DFT results

According to HSE06 hybrid DFT, lithium metaaluminate [P41212, No. 92] has a volume of 10 Å³/atom. In the lab, LiAlO2 (P41212) shows a volume of 10.52 Å³/atom (diffraction). At the r2SCAN meta-GGA level, NiPd3Si4 [Pm, No. 6] shows a volume of 14 Å³/atom. According to r2SCAN meta-GGA, Lu5Ge3 [Pnma, No. 62] has a volume of 23 Å³/atom. According to r2SCAN meta-GGA, β-NaFeO2-type cadmium germanium nitride has a volume of 13 Å³/atom. At the r2SCAN meta-GGA level, Ca5Si2N6 [C2/m, No. 12] shows a volume of 14 Å³/atom. According to r2SCAN+rVV10, CaDy2Se4 [P2/m, No. 10] has a volume of 28 Å³/atom. According to vdW-DF-cx, Pd8Au7In3 [Cmmm] has a volume of 16 Å³/atom. According to r2SCAN meta-GGA, KBaScMoO6 [P42/mmc] has a volume of 13 Å³/atom. At the HSE06 hybrid DFT level, double perovskite La2MgZrO6 shows a volume of 13 Å³/atom. At the r2SCAN+U level, pyrochlore Tm2V2O7 shows a volume of 11 Å³/atom. At the r2SCAN+rVV10 level, LaBiTiO6 [P312, No. 149] shows a volume of 14 Å³/atom. According to r2SCAN meta-GGA, Cs2SnS3 [C2/c, No. 15] has a volume of 34 Å³/atom. At the r2SCAN+rVV10 level, CsMo30Sb12P24 [Pm] shows a volume of 19 Å³/atom. At the r2SCAN meta-GGA level, MgZnSi2O6 [R3, No. 146] shows a volume of 9 Å³/atom. At the r2SCAN+rVV10 level, LaRe3O12 [P63/m, No. 176] shows a volume of 16 Å³/atom. At the r2SCAN meta-GGA level, Ti3Mo4PtB8 [Pmmm, No. 47] shows a volume of 10 Å³/atom.